Within rVV10, Ga substituting for Pb in β-PbO (Pbcm) (1 in 16) is found to have a net spin moment of the cell of 1 μB.
Within DFT-PBEsol, a lead atom occupying a scandium lattice site in a sheet of SbScTe$_3$ (site fraction 1/4) is found to have a substitution energy of 2.7 eV.
The (111) surface plane of Si-I (film thickness: 6.3 Å, termination: H) was studied in HSEsol, where its electron affinity equals 3.3 eV.
Within PBE0, a silver atom occupying a calcium lattice site in CaIn$_2$O$_4$ (#141) (site fraction 1/4) is found to have a calculated widest gap near the Fermi level of 1.956 eV, a calculated gap between filled and empty levels of 0.000 eV, a net spin moment of the cell of 1 μB and a largest spin moment on one atom of 0.331 μB. When undoped CaIn2O4 (orthorhombic, Pnma) is measured, the band gap is 3.88 eV (powder, diffuse reflectance).